DFT results

Compound, Symmetry, System, expt., Functional, Remark, Result
orthorhombic Al4OsFe, #26, -, -, rMGGAC, -, magnetic moment 0.2 μB per atom
half-Heusler TiPtGe, F-43m, "Cr substituting for Ti, 1 in 8", -, HSE06 hybrid DFT, -, calculated maximum gap around the Fermi energy 0.723 eV; calculated gap between the highest occupied and lowest unoccupied levels 0.723 eV; net magnetic moment of the simulation cell (spin only) 2 μB; largest atomic spin magnetic moment 3.234 μB
orthorhombic Cu2SiSSe2, #36, "(100) surface plane, 11.4 Å film", -, MS-PBEl, -, valence band maximum below the vacuum level 4.9 eV
Ag6Al, R-3, "(0001) surface, 7.0 Å film", -, HISS, -, calculated VBM–CBM gap 0.0 eV
rhombohedral ordered Mg0.25Cd0.75S0.25Te0.75, #160, "(11-20) surface plane, 4.5 Å film", -, HISS, -, valence band maximum below the vacuum level 6.5 eV
thortveitite-type In2Si2O7, -, "Pt substituting for In (Pt_In), 1 in 6", -, SCAN+rVV10, doubtful: it includes the strain energy of another functional's geometry, substitution energy E_sub 5.1 eV
tetragonal Cs2TeI4, #139, -, -, r2SCAN+D3(BJ)-ATM, -, hole eff. mass (directional harmonic avg.) 3.971 m_0
tetragonal ordered In0.2Al0.8Sb, #82, "(100) surface plane, 9.8 Å film", -, HSE06 hybrid DFT, -, valence band maximum below the vacuum level 4.9 eV
rhombohedral InSb2Se, #160, "isolated sheet, 2 layers", -, r2SCAN+D3(BJ), -, ⟨dNN⟩ 2.784 Å; thickness excluding van der Waals radii 13.12 Å; average interlayer spacing 7.874 Å
In5Ga3Se5S3, P3m1, "N substituting for S (site 1 of 3), 1 in 9", -, rVV10, -, substitution energy E_sub 2.8 eV
orthorhombic GeO2, #40, "Se substituting for O (Se_O) (site 2 of 3), 1 in 24", -, MACE-MPA-0 (machine-learned potential), -, substitution energy E_sub 2.8 eV
orthorhombic Pt4ScMgSi2, #38, -, -, r2SCAN+SOC, -, electronic DOS in a window of about ±0.4 eV centered on the Fermi energy 0.287 states/eV per atom
cubic RuTi3, #225, "(110) surface plane, 4.4 Å film", -, BEEF-vdW, -, magnetic moment 0.5 μB per atom
Co2Zr3Si4, C2/m, "Hf substituting for Zr (8-fold site), 16.7% Hf", -, r2SCAN+rVV10, -, electronic DOS in a window of about ±0.4 eV centered on the Fermi energy 0.558 states/eV per atom
orthorhombic AlIrLa, #62, "(010) surface plane, 4.2 Å film", -, optPBE-vdW, -, electronic DOS in a window of about ±0.2 eV centered on the Fermi energy 0.724 states/eV per atom
trigonal WTaSe3Te, #156, "Sb substituting for Ta (Sb_Ta) (next to 3 Se and 3 Te), 1 in 8", -, r2SCAN+SOC, "doubtful: the cells may differ in a second way, such as a distortion that only some of them made, so their differences needn't come from the stated change", electronic DOS in a window of about ±0.4 eV centered on the Fermi energy 0.309 states/eV per atom
monoclinic CuAs3O8, #12, "Ni substituting for Cu (Ni_Cu), 1 in 4", -, r2SCAN meta-GGA, -, largest atomic spin magnetic moment 1.718 μB
orthorhombic VSe, #62, -, -, r2SCAN meta-GGA, -, ΔEf -0.7 eV atom⁻¹
orthorhombic Pb4F7I, #63, "neutral vacant Pb site (Vac_Pb) (11-fold site), 24-atom cell", -, DD-PBE0, doubtful: the cell's symmetry or starting geometry may have kept it from a lower structure, calculated maximum gap around the Fermi energy 2.327 eV; calculated gap between the highest occupied and lowest unoccupied levels 2.172 eV
YAg2Si2, I4/mmm, "neutral N interstitial, 25-atom cell, from the pure elements", -, r2SCAN+rVV10+SOC, doubtful: it includes the strain energy of another functional's geometry, E_f 0.5 eV
NbV3O8, Pm, -, -, r2SCAN meta-GGA, -, magnetic moment 0.3 μB per atom
L12 Pt3Sn, Pm-3m, "Lu substituting for Sn, 1 in 8", -, DFT (PBEsol), -, electronic DOS in a window of about ±0.4 eV centered on the Fermi energy 0.371 states/eV per atom
tetragonal Ir5ZrP, #123, "Na substituting for Zr (Na_Zr), 1 in 4", -, PBEsol+SOC, -, substitution energy E_sub 5.8 eV
Nb2Cu3Al, P63/mmc, "(10-10) surface, 8.5 Å film", -, r2SCAN+D3(BJ), doubtful: it includes the strain energy of another functional's geometry, surface energy γ 2.6 J/m^2
monoclinic NiTiSi4, #12, "neutral vacant Ti site (Vac_Ti), 36-atom cell", -, HSE06 hybrid DFT, -, electronic DOS in a window of about ±0.4 eV centered on the Fermi energy 0.258 states/eV per atom
tetragonal Ag5Zr3, #123, "(110) surface plane, 7.1 Å film", -, EAM (force field), -, surface energy γ 1.1 J/m^2
orthorhombic PdPtFe5Mn, #38, "Ag substituting for Pd (Ag_Pd), 1 in 4", -, r2SCAN meta-GGA, -, electronic DOS in a window of about ±0.4 eV centered on the Fermi energy 0.631 states/eV per atom; spin polarization near EF -54.84 %; net magnetic moment of the simulation cell (spin only) 76.41 μB; largest atomic spin magnetic moment 3.826 μB
monoclinic Na2Ge2BiSbTe6, #8, -, -, PET-MAD-S 1.6 (machine-learned potential), -, vt (polycrystal) 1.839 km s⁻¹; Debye temperature derived from elastic moduli 194.2 K
Bi2Se3O10, C2/c, "Mn substituting for Se (3-fold site), 1 in 6", -, HSE06 hybrid DFT, -, mean dopant–neighbour distance over the 3 closest atoms 1.791 Å; ΔV_atom/V_atom -5.267 %
CuScY, -, "thin (110)-oriented layer, about 12 Å thick (on the ordered crystal's own axes)", -, BLYP, -, electronic DOS in a window of about ±0.2 eV centered on the Fermi energy 1.396 states/eV per atom
L12 Ir3Nb, -, -, volume 14.75 Å³/atom (diffraction), r2SCAN meta-GGA, -, atomic volume 15 Å³/atom
hexagonal Zn4AuZr, #191, "Nb substituting for Zr (Nb_Zr), 1 in 6", -, HSE06 hybrid DFT, -, electronic DOS in a window of about ±0.4 eV centered on the Fermi energy 0.335 states/eV per atom